Calculated properties

Crystal & Symmetry & Theory & Result & lab value \\
\hline
CoAu₄Ni₂Cu & No. 99 & PBEsol & frequency of the lowest Γ-point optical mode (negative values denote imaginary frequencies) 50.99 cm-1 & - \\
rhombohedral YOF & R-3m & HSE06+D3(BJ) & calculated min. direct gap 6.603 eV & band gap = 7.2 eV (powder) \\
Sc₂GeO₄ & No. 227 & DD-PBE0 & calculated energy band gap 3.38 eV & - \\
Ag₄Ru₅ & No. 139 & r²SCAN & atomic volume 15.2 A^3/atom & - \\